Hf$_{3}$CN$_{2}$ [C2/m], biaxially strained by -1% in the (001) plane
functional: PET-MAD-S 1.6 (machine-learned potential)
energy relative to the unstrained cell: 4.061 meV/atom
mean in-plane stress, positive in tension: -5.554 GPa

CaSrRu$_{2}$O$_{6}$ [Amm2]
functional: MACE-MPA-0 (machine-learned potential)
formation energy: -1.92 eV/atom

SnF$_{2}$Br$_{2}$ [Cmmm], biaxially strained by -2.4% in the (010) plane
functional: r2SCAN+D3(BJ)
mean electron effective mass: 0.41 m_e

Zr$_{3}$TaC$_{4}$ [Pm$\bar{3}$m]
functional: PBEsol
formation energy: -0.88 eV/atom

cubic WO$_{3}$, uniaxially strained by -4.5% along [001]
functional: PBEsol
lowest optical phonon at the zone centre (negative if imaginary): -344.1 cm⁻¹

InAl$_{5}$N$_{5}$Sb [P3m1]
functional: LDA
density of states within about 0.4 eV of the Fermi level: 0.130 states/eV per atom

α-Ga, +2% uniaxial deformation along [010], cell otherwise fixed
functional: PET-OMat-S (machine-learned potential)
lowest optical phonon at the zone centre (negative if imaginary): 58.58 cm⁻¹

LiCNi$_{3}$ [Pm$\bar{3}$m]
functional: MACE-MPA-0 (machine-learned potential)
volume: 10.6 Å³/atom

W$_{3}$Ge$_{2}$Si$_{4}$ [I4/mmm], biaxially strained by +0.75% in the (001) plane
functional: LDA
density of states within about 0.2 eV of the Fermi level: 0.148 states/eV per atom

Sr$_{3}$CdPtO$_{6}$ [R$\bar{3}$c]
functional: MACE-MPA-0 (machine-learned potential)
formation energy: -2.10 eV/atom

Zn$_{2}$HfSiO$_{6}$ [R3]
functional: PBEsol
volume: 10.1 Å³/atom

BaPb$_{2}$As$_{2}$O$_{8}$ [P1], biaxially strained by -2% in the (010) plane
functional: SevenNet-l3i5 (machine-learned potential)
volume: 16.1 Å³/atom

Mn4BO7 [P63]
functional: PBE+U
formation energy: -2.13 eV/atom

Pt2Pd3Ge2Si3 [P3m1]
functional: SevenNet-0 (machine-learned potential)
remark: doubtful: it relaxed to a cell whose proportions differ from the given one's by over 8%
elastic constant C44: 44.89 GPa
Poisson's ratio (Hill average): 0.442

AlN [Fm$\bar{3}$m], at p = 1.5 GPa
functional: PBE0+D3(BJ)
calculated smallest direct gap: 8.014 eV
experimental value: AlN (F-43m): smallest direct gap = 5.93 eV (film, spectroscopic ellipsometry)

Sr2ZrRuO6 [Pmna]
functional: optB86b-vdW
remark: doubtful: it includes the strain energy of another functional's geometry
formation energy: -2.78 eV/atom